First-principles data

Within vdW-DF-C09, BiCuCoSn (P3m1) (on the lattice of AuCuCoSn) is found to have a calculated energy band gap of 0.0 eV.

Sc2InAl3N6 (Amm2) (+2% biaxial strain in the (001) plane) was studied in DFT-PBE, where its length of lattice vector a equals 4.480 angstrom, its lattice parameter b equals 4.484 angstrom, its c-axis length equals 12.71 angstrom, its density equals 4.809 g/cc, its mean distance to the closest neighbouring atom equals 2.039 angstrom and its smallest first-neighbour distance of aluminum equals 1.968 angstrom.

CuPt-ordered In2PAs (R3m) (-1.5% biaxial strain in the (0001) plane) was studied in PET-OMAD-S+D3(BJ) (machine-learned potential) (remark: without LO-TO splitting), where its highest-frequency Γ mode without LO–TO splitting equals 320 cm^-1.

Cs4MnAs2Cl12 (R-3m) (uniaxially strained by +1.5% along [1-100]) was studied in PET-OMat-S+D3(BJ) (machine-learned potential), where its average volume per atom equals 30 A^3/atom.

CGeSi4 (P3m1) was studied in DFT (r2SCAN), where its density equals 3.167 g/cc, its mean distance to the closest neighbouring atom equals 2.174 angstrom, its length of lattice vector a equals 3.628 angstrom, its c-axis length equals 9.064 angstrom and its average distance from the C site to its 4 nearest neighbors equals 2.127 angstrom.

ordered SnS0.2Te0.8 (I4/mmm) (under 1.5 GPa pressure) was studied in HSEsol (remark: doubtful: the step to a band edge, which was taken from another method's bands, may not hold here), where its calculated energy band gap equals 0.0 eV.

Within DFT-PBEsol, Li4Mg (C2/m) (under biaxial strain of -1.5% in the (001) plane) is found to have a maximum first-shell Li–neighbour separation r_max of 3.710 angstrom and a lattice strain Δd/d_0 of the (001) planes of 1.018 %.

C14 ScFe2 (P63/mmc) (under biaxial strain of -1% in the (0001) plane) was studied in PET-OMat-S (machine-learned potential), where its average volume per atom equals 14 A^3/atom. In experiments on unstrained ScFe2 (Fd-3m), the volume is 14.53 Å³/atom (diffraction).

Sr3Hf2TaO9 (P4/mmm) was studied in DFT (LDA), where its calculated energy band gap equals 0.0 eV.

Within PET-OMat-S (machine-learned potential), PtIrSi2 (Pm) is found to have a lowest q = 0 optical phonon frequency ν_opt (minus sign if imaginary) of 55.07 cm^-1.

GaAl2As2Sb (Imm2) was studied in SCAN (remark: doubtful: it includes the strain energy of another functional's geometry), where its E_f equals -0.4 eV per atom.

KFeSe2 (C2/c) (+3% (001) biaxial strain, out-of-plane dimension fixed) was studied in DFT-PBE (remark: not the ground state), where its mean distance to the closest neighbouring atom equals 2.625 angstrom, its smallest first-neighbour distance of potassium equals 3.484 angstrom and its maximum first-shell K–neighbour separation r_max equals 3.676 angstrom.

Within DFT-PBE, ordered In0.5Al0.5P0.5Sb0.5 (Pmm2) is found to have an incompressibility of 54 GPa.

Within DFT-PBE, HfTa (I41/amd) is found to have an average volume per atom of 20 A^3/atom.

Ga2AlPAs2 (P3m1) was studied in MACE-MPA-0 (machine-learned potential), where its C44 equals 33.79 GPa, its Hill-averaged Poisson ratio equals 0.285, its estimated Vickers hardness (empirical correlation) equals 5.832 GPa, its polycrystalline longitudinal sound velocity equals 5.492 km s⁻¹, its shear sound speed (polycrystalline) equals 3.011 km s⁻¹ and its elastic Debye temperature θ_D equals 353.7 K.

Within SCAN, SrGeTeS6 (P-31m) (remark: doubtful: it includes the strain energy of another functional's geometry) is found to have an E_f of -0.4 eV per atom.